Experiment gives TaPt3 (Pmmn) a = 4.56, b = 5.538, c = 4.874 Å (diffraction, on the paper's own axes). r2SCAN gives TaPt₃ [Pmmn] a lattice parameter a of 4.588 angstrom, a b lattice parameter of 5.573 angstrom, a unit cell dimension c of 4.894 angstrom, a calculated density of 20.34 g cm⁻³, an average nearest-neighbor distance of 2.779 angstrom and an average distance from Ta to its 12 nearest neighbors of 2.804 angstrom.